Calculated properties

At the DFT-PBEsol level, orthorhombic InNa3O2 (space group Pmmm) shows a volume of 17.2 Å³ per atom.
According to DFT-PBEsol, monoclinic Ti2PdNiSi4 (space group Pm) (+1.2% [001] uniaxial strain) has a density of states within about 0.2 eV of the Fermi level of 0.472 states/eV per atom, an energy relative to the unstrained cell of 0.645 meV/atom and a uniaxial stress, positive in tension of 1.167 GPa.
As measured, Si3N4 (P63/m) has a formation enthalpy of -828 kJ/mol (powder, 298.15 K, fluorine combustion calorimetry). According to DFT-r2SCAN, β-trisilicon tetranitride (space group P63/m) (remark: doubtful: it includes the strain energy of another functional's geometry) has a formation energy of -1.28 eV per atom.
According to DFT-PBE, tetragonal lead zirconium oxide (PbZrO3) (space group P4mm) (ε_biax = +1.2% in the (100) plane) has an electron effective mass of 0.33 electron masses.
At the DFT-r2SCAN level, monoclinic Nb3WO8 (space group P2/m) (ε_biax = +2% in the (001) plane) shows a lattice constant a of 5.059 Å, a lattice constant b of 2.886 Å, a lattice constant c of 9.678 Å, a density of 6.940 g/cm³, a mean distance to the nearest neighbour of 2.002 Å and a shortest distance from Nb to its first shell of neighbours of 2.003 Å.
At the DFT-PBEsol level, half-Heusler MnPtSn (space group F-43m) (pressure: 12 GPa) (remark: without LO-TO splitting) shows a highest zone-center phonon of 214 cm⁻¹.
At the MEAM (force field) level, tetragonal MnFe2Ni9 (space group P4/mmm) shows a shear modulus (Hill average) of 85.91 GPa, a Young's modulus (Hill average) of 222.8 GPa, an elastic constant C11 of 266.8 GPa, an elastic constant C12 of 139.5 GPa, an elastic constant C13 of 139.7 GPa and an elastic constant C33 of 269.7 GPa.
According to RPBE, LaAgZn (space group P-6m2) (-1% uniaxial strain along [11-20]) has a volume of 24.9 Å³ per atom.
At the DFT-HSE06 level, matlockite-type samarium oxide chloride (ε_biax = -0.8% in the (110) plane) shows a largest spin moment on one atom of 4.885 μB.
According to PET-OMAD-S (machine-learned potential), orthorhombic ordered Si0.5Ge0.5 (space group Pmma) has a volume of 21.2 Å³ per atom.
As measured, unstrained SiO2 (rutile (stishovite), P42/mnm) has a highest zone-centre phonon of 967 cm⁻¹ (Raman scattering). At the Vashishta (force field) level, β-cristobalite silicon(IV) oxide (space group Fd-3m) (-2.4% [111] uniaxial strain) (remark: without LO-TO splitting) shows a highest zone-center phonon of 596 cm⁻¹.
According to SevenNet-l3i5 (machine-learned potential), tetragonal Sc2ZnPb (space group P4/mmm) has a formation energy of -0.38 eV per atom.
According to DFT-PBE, rhombohedral ordered PbGe0.5Sn0.5 (space group R3m) has a volume of 36.6 Å³ per atom.
According to revPBE, an isolated sheet of BiAsS3 has an ionization energy of 5.82 eV.
According to DFT-r2SCAN, rhombohedral Al2NP (space group R3m) (remark: doubtful: it includes the strain energy of another functional's geometry) has a formation energy of -0.79 eV per atom.
At the DFT-r2SCAN level, orthorhombic ordered AlP0.5As0.25Sb0.25 (space group Pmm2) (-3% biaxial strain parallel to (010), zero out-of-plane strain) (remark: doubtful) shows an electron effective mass of 0.26 electron masses.